NaCuO (I4/mmm): calculated and measured properties

### Volume
| source | value | notes |
|---|---|---|
| SevenNet-0 (machine-learned potential) | 15.52 Å³/atom | calculated |
| DFT (LDA) | 14.15 Å³/atom | calculated |
| RPBE | 16.64 Å³/atom | calculated |
| PBE+D3(BJ) | 14.86 Å³/atom | calculated |
| DFT-HSE06 | 15.29 Å³/atom | calculated |
| PW91 | 15.69 Å³/atom | calculated |
| DFT-PBE | 15.65 Å³/atom | calculated |
| DFT-PBEsol | 14.96 Å³/atom | calculated |
| r2SCAN+rVV10 | 14.64 Å³/atom | calculated |
| SevenNet-l3i5 (machine-learned potential) | 15.5 Å³/atom | calculated |
| DFT-r2SCAN | 14.88 Å³/atom | calculated |
| r2SCAN+U | 14.92 Å³/atom | calculated |
| PET-OMAD-S (machine-learned potential) | 14.99 Å³/atom | calculated |
| the RPA on the volume (on PBEsol's orbitals) | 15.35 Å³/atom | calculated |
| measured | 15.27 Å³/atom | diffraction |

### Lattice constant c
| source | value | notes |
|---|---|---|
| DFT-PBEsol | 4.69 Å | calculated |
| DFT-PBE | 4.746 Å | calculated |
| DFT-r2SCAN | 4.651 Å | calculated |
| measured | 4.666 Å | diffraction |
| measured | 4.67 Å | diffraction |

### Lattice constant a
| source | value | notes |
|---|---|---|
| DFT-PBE | 8.903 Å | calculated |
| DFT-r2SCAN | 8.749 Å | calculated |
| DFT-PBEsol | 8.749 Å | calculated |
| measured | 8.861 Å | diffraction |
| measured | 8.87 Å | diffraction |